## orthorhombic MgZn₃SeTe₃ (space group #38)
PBEsol results
volume: 27.8 Å³/atom

## VMo2Si2C5 (space group P3m1)
r2SCAN results
volume: 11.5 Å³/atom

## monoclinic Cu₂CdIn₂Se₅ (space group #8)
r2SCAN results
volume: 25.4 Å³/atom

## hexagonal TiNi₅ (space group #194)
PBEsol results
volume: 11.3 Å³/atom

## tetragonal TiPt₈ (space group #139), +1% uniaxial strain along [001]
EAM (force field) results
volume: 15.3 Å³/atom
experiment: unstrained TiPt8 (I4/mmm): volume 14.96 Å³/atom (diffraction)

## BaSrPbRuO6 (space group F-43m)
r2SCAN+rVV10 results
remark: not the ground state
volume: 14.5 Å³/atom

## trigonal Cd₃Zn₃Se₅Te (space group #156)
HSE06 results
volume: 27.0 Å³/atom

## Zr4FeNi (space group I422)
mBEEF results
volume: 18.3 Å³/atom

## C3H9IGe (space group P21/m)
rVV10 results
volume: 12.7 Å³/atom

## LaTi2B2 (space group I4/mmm)
r2SCAN results
volume: 17.2 Å³/atom

## monoclinic C₈H₁₈N₂O₄ (space group #12)
PET-OMat-S+D3(BJ) (machine-learned potential) results
volume: 8.1 Å³/atom
experiment: volume 8.38 Å³/atom (298 K, diffraction)

## orthorhombic Ta₅Nb₃N₈ (space group #38)
HSE06 results
volume: 10.5 Å³/atom

## triclinic Ag₂ZnBr₂I₂ (space group #1)
PET-MAD-S 1.6 (machine-learned potential) results
volume: 33.0 Å³/atom

## monoclinic Mg₃Sn₄GeO₈ (space group #6), at 3 GPa
rev-vdW-DF2 results
volume: 15.2 Å³/atom

## orthorhombic RhAlCu₂ (space group #25), -2% biaxial strain in the (001) plane
PBEsol results
volume: 12.4 Å³/atom

## tetragonal NpAu₂Ge₂ (space group #139), +0.75% uniaxial strain along [100]
PBEsol results
remark: not the ground state
volume: 19.4 Å³/atom